DFT (r2SCAN) predicts that alpha′-digallium trisulfide (Cc, monoclinic) has a lattice constant a of 11.26 Å, a lattice constant b of 6.457 Å and a lattice constant c of 7.060 Å. In the lab, it shows a = 11.117, b = 6.404, c = 7.03 Å (powder, X-ray diffraction, on the paper's own axes).
PBEsol+U gives As_P in MgCrP2O7 (C2, monoclinic) (As doping level: 12.5%) a net spin moment of the cell of 16 μB and a largest spin moment on one atom of 3.844 μB.